First-principles data

MgBe2F6 [#162]; DFT-PBEsol; elastic constant C33: 190.9 GPa; elastic constant C44: 66.99 GPa; Poisson's ratio (Hill average): 0.275; longitudinal speed of sound in a polycrystal: 7.864 km/s; transverse speed of sound in a polycrystal: 4.378 km/s; elastic Debye temperature: 710.2 K
SrHgSn [#186], +2% uniaxial strain along [0001], other dimensions held; PET-MAD-S 1.6 (machine-learned potential) (remark: without LO-TO splitting); top optical phonon: 129 cm-1
Ba2NiAgAs2 [#187]; PET-OMat-S (machine-learned potential); shear modulus (Hill average): 23.81 GPa; Young's modulus (Hill average): 61.67 GPa; elastic constant C11: 90.68 GPa; elastic constant C12: 43.55 GPa; elastic constant C13: 31.13 GPa; elastic constant C33: 67.14 GPa
Pb3SnS2Se2 [Cmmm]; DFT-r2SCAN (remark: doubtful: the gap is so narrow that the bands may be crossed or inverted); theoretical band gap: 0.0 eV
Sr2PdPtAs2 [#7]; rSCAN (remark: doubtful: it includes the strain energy of another functional's geometry); energy of mixing from SrPtAs and SrPdAs in the I41md structure: -2.310 meV/atom
ordered Hf0.5Ti0.5Au [#99], -2.25% biaxial strain in the (001) plane; optPBE-vdW; density of states within about 0.2 eV of the Fermi level: 0.525 states/eV per atom; mean Fermi velocity: 4.474 10⁵ m/s; energy relative to the unstrained cell: 9.687 meV/atom; mean in-plane stress, positive in tension: -3.539 GPa
TiPtS2Se2 [#164], at 4.5 GPa; GFN1-xTB (tight binding) (remark: doubtful: it relaxed to a cell whose proportions differ from the given one's by over 8%; without LO-TO splitting); top optical phonon: 321 cm-1
HfTiN2O [#107], -0.8% biaxial strain in the (110) plane; DFT-r2SCAN (remark: without LO-TO splitting); top optical phonon: 831 cm-1
Ba2HfTaO6 [Fm-3m]; DFT-r2SCAN; density of states within about 0.2 eV of the Fermi level: 0.204 states/eV per atom; shear modulus (Hill average): 98.93 GPa; Young's modulus (Hill average): 252.0 GPa; elastic constant C11: 357.0 GPa; elastic constant C12: 100.1 GPa; elastic constant C44: 82.99 GPa
TiV3Mo2C3 [#156]; revTPSS; density of states within about 0.2 eV of the Fermi level: 0.600 states/eV per atom
SrAl2S4 [#97], -0.8% biaxial strain in the (110) plane; DFT-PBEsol; lowest optical phonon at the zone centre (negative if imaginary): 61.17 cm⁻¹; mean electronic relative permittivity: 4.885; long-wavelength refractive index (mean over directions): 2.210
Mg2LaHgP3 [#194], +2.4% uniaxial strain along [11-20]; DFT-PBEsol (remark: doubtful: differences from other cells or methods may come from unequal k-meshes, smearings or other settings); lowest optical phonon at the zone centre (negative if imaginary): 19.00 cm⁻¹
BaPdO3 [#12]; DFT-HSE06; theoretical smallest direct gap: 3.435 eV
SnMoS4 [#8]; PBEsol+DMFT; largest lasting moment of a d shell in the paramagnet: 0.143 μB; largest instantaneous moment of a d shell: 1.776 μB; mass enhancement of the quasiparticles: 1.103
MnIn [#221]; OFR2 (remark: not the ground state); net moment: 0.0 μB/atom
W3Ti [#223]; DFT-PBEsol; phonon-limited resistivity at 300 K: 52 μΩ cm
Mg2HgZnS4 [P3m1]; PBEsol+D3(BJ); mean electron mass: 0.18 m_e
HfZrO4 [Pc]; DFT-r2SCAN; density: 7.916 g/cm³; mean distance to the nearest neighbour: 2.080 Å; lattice constant a: 5.134 Å; lattice constant b: 5.204 Å; lattice constant c: 5.312 Å; β of the conventional cell: 99.42 °
reidite (ZrSiO4) [#88]; DFT-r2SCAN; static permittivity: 15; vs measured: ZrSiO4 (zircon, I41/amd): static permittivity = 12 (293 K)
Hf2SnTe3H6 [#8]; DFT-PBEsol; lowest optical phonon at the zone centre (negative if imaginary): 41.72 cm⁻¹
Ba2RhVO6 [#225]; DFT-HSE06; bulk modulus: 183 GPa
CuO [#131]; vdW-DF; density of states within about 0.2 eV of the Fermi level: 0.567 states/eV per atom; mean Fermi velocity: 2.871 10⁵ m/s
Ba2ZrS2Te2 [#139]; DFT-PBEsol; bulk modulus: 50 GPa
YNbO4 [#14]; DFT-r2SCAN; volume: 13 Å³/atom; vs measured: YNbO4 (C2/c): volume = 12.36 Å³/atom (diffraction)